HSE predicts that Au$_2$BaCaP$_2$ (P$\bar{3}$m1, no. 164) (remark: without LO-TO splitting) has a highest phonon wavenumber at q = 0 (without LO–TO splitting) of 219 cm⁻¹.
HSE predicts that In2Ga3AlSb6 (P3m1) has a computed minimum direct energy gap of 0.370 eV.
GGA-PBEsol gives AgBr$_2$Cs (R$\bar{3}$m, no. 166) (on the lattice of RbAgBr2) an ε(0) of 8.
PET-OMat-S (machine-learned potential) predicts that RbNaLi2Se2 (P4mm) has a VRH shear modulus G of 10.61 GPa, a Hill-averaged Young's modulus of 26.93 GPa, a c$_{11}$ of 47.87 GPa, a c$_{12}$ of 3.01 GPa, a c$_{13}$ of 11.92 GPa and a c$_{33}$ of 27.81 GPa.
DFT-LDA gives AlAsTeZn (R3m, no. 160) an effective mass of electrons of 0.10 m0.
PET-OMat-S (machine-learned potential) predicts that Al$_2$Ir$_6$Zn$_3$Zr (Immm, no. 71) (+0.75% biaxial strain in the (100) plane) has an E$_{strained}$ − E$_{unstrained}$ of 1.851 meV per atom and a mean biaxial stress (tension positive) of 2.663 GPa.
r2SCAN+D3(BJ)-ATM predicts that GeMgO$_6$Sc$_2$ (R3, no. 146) has an average high-frequency dielectric constant of 3.983, a static refractive index n(0) averaged over directions of 1.996 and an extraordinary minus ordinary refractive index of -0.051.
HSE predicts that Cd3Zn4S7 (R3m) has a computed minimum direct energy gap of 2.431 eV.
HSE gives Ga$_2$S$_2$Te (I4$_1$md, no. 109) (+1.5% uniaxial strain along [100]) a computed minimum direct energy gap of 3.111 eV.
GGA-PBEsol gives CaF$_6$LuNa (P3, no. 143) (remark: without LO-TO splitting) a highest phonon wavenumber at q = 0 (without LO–TO splitting) of 431 cm⁻¹.
MACE-MPA-0 (machine-learned potential) gives MgZnTe2 (P-4m2) a wavenumber of the lowest-lying optical phonon at the Brillouin zone centre (negative if imaginary) of 42.46 cm⁻¹.
HISS predicts that Ag$_3$Te$_2$ (P$\bar{3}$m1, no. 164) has an average DOS within approximately ±0.2 eV of the Fermi level of 0.376 states/eV per atom.
Experiment gives unstrained MoP (P-6m2) a volume of 14.35 Å³/atom (diffraction). HSE gives MoP (P$\bar{6}$m2, no. 187) (+0.8% uniaxial strain along [1-100]) a volume of 14 Å³ per atom.
vdW-DF2 predicts that fergusonite LaNbO4 (C2/c) (remark: doubtful: it includes the strain energy of another functional's geometry) has a formation energy per atom of -3.5 eV atom⁻¹.
SevenNet-0 (machine-learned potential) predicts that ZnZrO3 (R-3) (remark: without LO-TO splitting) has a highest phonon wavenumber at q = 0 (without LO–TO splitting) of 625 cm⁻¹.
As measured, AlIn3P4 (alloy, P63mc) has a band gap of 2.05 eV (nanostructure, 300 K, cathodoluminescence). DD-PBE0 predicts that AlIn$_3$P$_4$ (R3m, no. 160) (+0.75% shear strain between [11-20] and [0001]) has a computed bandgap energy of 1.7 eV.